Calculated properties

ZrAlInC (P6̄m2, #187)
functional: PET-OMat-S (machine-learned potential)
remark: without LO-TO splitting
highest-frequency Γ mode without LO–TO splitting: 544 cm^-1

CoAl₂O₄ spinel
functional: RPBE
remark: not the ground state
highest spin moment of any atom: 2.556 μB
experiment: ordered moment = 1.9 μB (spinel, for Co, collinear, along [001])

CuSe (Fm-3m)
functional: DFT-PBEsol
mass density: 7.343 g/cm³
mean nearest-neighbour distance: 2.526 Å
a: 5.052 Å
average Cu-site bond length (6 nearest neighbors): 2.526 Å
experiment: CuSe (α, klockmannite, P63/mmc): density = 6.03 g/cm³ (directly measured density)

ReMoO6 (Cmmm)
functional: DFT-PBE
average volume per atom: 15.0 Å3/atom

Pt₆SnSi₂ (P6̄2m, #189)
functional: PET-OMAD-S (machine-learned potential)
frequency of the lowest Γ-point optical mode (negative values denote imaginary frequencies): -90.63 cm^-1

RhCo₃ (Pm3̄m, #221)
functional: DFT-PBE
formation enthalpy: 0.05 eV/atom

gamma-GaSe (R3m), +1.6% biaxial strain in the (0001) plane
functional: r2SCAN+D3(BJ)
calculated bandgap energy: 0.84 eV
experiment: unstrained GaSe (R3m): band gap = 2.0 eV

Na₃VF₈ (Cmcm, #63)
functional: PBE+U
a: 7.295 Å
b: 15.07 Å
cell length c: 6.681 Å

ordered Mg₀.₄Zn₀.₆Se₀.₂Te₀.₈ (R3m, #160)
functional: DFT-PBE
average volume per atom: 30.1 Å3/atom

ordered BaTi₀.₅Zr₀.₅O₃ (P4/mmm, #123)
functional: PBEsol+U
average electron effective mass: 0.63 m_e

Ti₃AlC₂ (P6₃/mmc, #194)
functional: DFT (LDA)
remark: doubtful: it includes the strain energy of another functional's geometry
formation enthalpy: -0.83 eV/atom

L12 LuGa₃
functional: MACE-MPA-0 (machine-learned potential)
average volume per atom: 18.6 Å3/atom
experiment: volume = 18.11 Å³/atom (diffraction)

ordered MgSn₀.₅Si₀.₅O₃ (R3, #146)
functional: MACE-MPA-0+D3(BJ) (machine-learned potential)
remark: without LO-TO splitting
highest-frequency Γ mode without LO–TO splitting: 695 cm^-1

Sr₂AlTaO₆ (C2/m, #12), +1.5% strain applied along the [010] axis
functional: HSEsol
calculated E_g (direct): 5.035 eV

AgMgAuSn (F4̄3m, #216)
functional: PET-MAD-S 1.6 (machine-learned potential)
elastic constant C11: 55.27 GPa
elastic constant C12: 76.93 GPa
elastic constant C44: 8.33 GPa

Li₂HfMoO₆ (R3, #146), (0001) in-plane biaxial strain of -0.8%
functional: DFT-PBEsol
a: 5.173 Å
cell length c: 14.12 Å
mass density: 5.851 g/cm³
mean nearest-neighbour distance: 1.931 Å
smallest first-neighbour distance of oxygen: 1.826 Å
distance from oxygen to the furthest atom in its first coordination sphere: 2.104 Å